{"compound": "TaVNi₂Al₂", "space_group": "P4̄m2, #115", "method": "r2SCAN", "lowest optical phonon at the zone centre (negative if imaginary) [cm⁻¹]": 133.8}
{"compound": "Pb₃CdS₂Se₂", "space_group": "R3m, #160", "system": "uniaxial [112̄0] strain of -4.5%, laterally clamped", "method": "r2SCAN", "lowest optical phonon at the zone centre (negative if imaginary) [cm⁻¹]": 39.72}
{"compound": "In₂Al₂P₃Sb", "space_group": "R3m, #160", "system": "ε_biax = -1% in the (112̄0) plane", "method": "PET-OMat-S (machine-learned potential)", "remark": "without LO-TO splitting", "top optical phonon [cm⁻¹]": 426}
{"compound": "ZnSiO3", "space_group": "Amm2", "expt.": "ZnSiO3 (amorphous): refractive index 1.65 (at 589 nm)", "method": "PBEsol", "lowest optical phonon at the zone centre (negative if imaginary) [cm⁻¹]": 74.31, "mean electronic relative permittivity": 2.925, "long-wavelength refractive index (mean over directions)": 1.710}
{"compound": "Mg3N2", "space_group": "P63/mmc", "system": "-0.75% biaxial strain in the (0001) plane", "expt.": "unstrained Mg3N2 (anti-bixbyite, Ia-3): band gap 2.8 eV", "method": "HSE06", "theoretical band gap [eV]": 2.57}
{"compound": "MgVSi", "space_group": "P4/nmm, #129", "system": "at 4 GPa", "method": "r2SCAN", "lattice constant a [Å]": 3.754, "lattice constant c [Å]": 6.650, "density [g/cm³]": 3.661, "mean distance to the nearest neighbour [Å]": 2.570, "mean distance from the Si site to its 9 nearest neighbours [Å]": 2.625}
{"compound": "ScAuS₂", "space_group": "R3m, #160", "method": "AM05", "energy of formation [eV per atom]": -1.03}
{"compound": "Ag₂CdSnBr₆", "space_group": "R3, #146", "method": "AM05", "volume [Å³ per atom]": 29.1}
{"compound": "Mo4ZnGaC2", "space_group": "P-6m2", "method": "r²SCAN+rVV10", "theoretical band gap [eV]": 0.00}
{"compound": "LaAgIn₃", "space_group": "I4mm, #107", "method": "PBEsol", "energy of formation [eV per atom]": -0.40}
{"compound": "In₂Ga₂BAs₅", "space_group": "I4̄m2, #119", "system": "uniaxial [110] strain of +4.5%, laterally clamped", "method": "r2SCAN", "lowest optical phonon at the zone centre (negative if imaginary) [cm⁻¹]": 45.34}
{"compound": "LuCo3B2", "space_group": "P6/mmm", "expt.": "a = 4.959, c = 3.035 Å (diffraction)", "method": "r2SCAN", "density [g/cm³]": 9.948, "mean distance to the nearest neighbour [Å]": 2.185, "lattice constant a [Å]": 4.933, "lattice constant c [Å]": 2.957, "mean distance from the Lu site to its 20 nearest neighbours [Å]": 2.876}
{"compound": "LiIrSSe", "space_group": "R3m", "method": "vdW-DF2", "lowest optical phonon at the zone centre (negative if imaginary) [cm⁻¹]": -85.64}
{"compound": "LiI", "space_group": "P-3m1", "system": "-0.5% uniaxial strain along [1-100]", "method": "rev-vdW-DF2", "energy relative to the unstrained cell [meV/atom]": 0.032, "uniaxial stress, positive in tension [GPa]": -0.059}
{"compound": "cubic Laves phase YbCo₂", "system": "+3% biaxial strain in (001), no Poisson relaxation", "method": "r2SCAN", "remark": "without LO-TO splitting", "top optical phonon [cm⁻¹]": 220}
{"compound": "Ga₂AlP₂Sb", "space_group": "I4̄m2, #119", "method": "PBEsol", "bulk modulus [GPa]": 72}